Calculated properties

Calculations on mercuric telluride [F$\bar{4}$3m, #216] with PET-OMAD-S (machine-learned potential) yield an atomic volume of 35 Å³ per atom. Experimentally, it has a volume of 33.50 Å³/atom (diffraction). Calculations on KLaSn$_2$O$_6$ [P4/mmm, #123] with DFT (PBEsol) yield an ε$_∞$ (isotropic average) of 4.605, an orientationally averaged refractive index in the long-wavelength limit of 2.146 and a birefringence Δn (n$_e$ − n$_o$) of -0.023. With PET-MAD-S 1.6 (machine-learned potential), we obtain for SnSi$_9$ [R3m, #160] a heat of formation of 0.1 eV per atom. Calculations on Li$_4$Cu$_2$AgAl [R$\bar{3}$m, #166] with MACE-MPA-0 (machine-learned potential) yield a heat of formation of -0.1 eV per atom. With DFT (PBE), we obtain for MgZn$_4$S$_5$ [Cm, #8] (on the lattice of CdZn4S5) a mean distance to the closest neighbouring atom of 2.389 angstrom and a ⟨d$_{NN}$⟩ (Mg site, 4-fold coordination) of 2.448 angstrom. Calculations on InGaSc$_2$N$_4$ [P3m1, #156] (P3m1 order with 20% unlike pairs) with DFT (PBEsol) yield an atomic volume of 14 Å³ per atom. With PET-OMAD-S (machine-learned potential), we obtain for Ti$_2$SiGe [P2/m, #10] (+3% biaxial strain in the (001) plane) an atomic volume of 15 Å³ per atom. With DFT (PBE), we obtain for LiSn3O4 [Cmmm] (at 20 GPa) an average DOS within approximately ±0.2 eV of the Fermi level of 0.255 states/eV per atom. Calculations on platinum(IV) sulfide [P$\bar{3}$m1, #164] (-1.6% uniaxial strain along [1-100]) with PBE+D3(BJ) yield a unit-cell edge length a of 3.540 angstrom, a cell length c of 4.717 angstrom, a crystallographic density D$_x$ of 8.322 g/cm³, a mean distance to the closest neighbouring atom of 2.381 angstrom, a minimum distance from Pt to its nearest neighbors of 2.381 angstrom and a first-shell Pt bond distance (max.) of 2.391 angstrom. Measurements on unstrained PtS2 (CdI2 type, P-3m1) find a = 3.544, c = 5.029 Å. Measurements on unstrained PtS2 (P-3m1) find a density of 7.85 g/cm³ (300 K). With DFT (PBE), we obtain for Cr$_3$Au$_3$C [Fd$\bar{3}$m, #227] a unit-cell edge length a of 11.77 angstrom. With DFT (PBEsol), we obtain for FeCo$_7$ [P4/mmm, #123] a unit-cell edge length a of 3.471 angstrom, a cell length c of 6.973 angstrom, a crystallographic density D$_x$ of 9.258 g/cm³, a mean distance to the closest neighbouring atom of 2.445 angstrom, a minimum distance from Fe to its nearest neighbors of 2.454 angstrom and a first-shell Fe bond distance (max.) of 2.478 angstrom. Calculations on Bi$_2$RuGaO$_6$ [P4/mmm, #123] (at 8 GPa) with HSEsol yield a max. atomic spin moment m$_s$ of 0.723 μ_B. Calculations on CoPdNi [P3m1, #156] with DFT (PBE) yield an atomic volume of 13 Å³ per atom. With PET-OMat-S (machine-learned potential), we obtain for KEuPt$_2$As$_2$ [P$\bar{3}$m1, #164] a softest optical mode frequency at q = 0 (negative if unstable) of 41.39 cm-1. Calculations on Pb$_3$Sn [C2/m, #12] with PET-OMAD-S (machine-learned potential) (remark: doubtful) yield an incompressibility of 43 GPa. With rev-vdW-DF2, we obtain for yttrium trialuminide [Fm$\bar{3}$m, #225] (remark: doubtful) a ⟨v$_F$⟩ of 7.515 10⁵ m/s. Calculations on a sheet of HfZrO3Te (+2% uniaxial strain along a shortest lattice vector) with MS2 yield a VBM depth below vacuum of 5.2 eV. Calculations on ZnCuO$_2$ [P4/mmm, #123] with DFT (PBEsol) yield a heat of formation of -0.9 eV per atom. With DFT (PBE), we obtain for Al2NP [P3m1] (-1% biaxial strain in the (11-20) plane) a unit-cell edge length a of 3.467 angstrom, a cell length c of 5.734 angstrom, a crystallographic density D$_x$ of 2.729 g/cm³, a mean distance to the closest neighbouring atom of 2.024 angstrom, a minimum distance from Al to its nearest neighbors of 1.898 angstrom and a first-shell Al bond distance (max.) of 2.073 angstrom. With r2SCAN meta-GGA, we obtain for CrH2 [Fm-3m] (remark: not the ground state) an average DOS within approximately ±0.2 eV of the Fermi level of 0.286 states/eV per atom, a ⟨v$_F$⟩ of 4.607 10⁵ m/s, a spin polarization around the Fermi energy of 24.19 % and a max. atomic spin moment m$_s$ of 3.259 μ_B. Calculations on Hf$_2$TiSiO$_8$ [I$\bar{4}$m2, #119] (+1.2% shear strain between [110] and [001]) with HSE06 hybrid DFT yield a computed band gap of 5.5 eV. With HSE06@PBE, we obtain for GaAlN$_2$ [P3m1, #156] (-1.5% uniaxial strain along [0001]) a computed band gap of 4.1 eV. With r2SCAN meta-GGA, we obtain for In$_2$AlAs$_2$Sb [Imm2, #44] a computed minimum direct band gap of 0.399 eV. With PET-OMat-S (machine-learned potential), we obtain for MnSb4 [C2/m] an atomic volume of 27 Å³ per atom.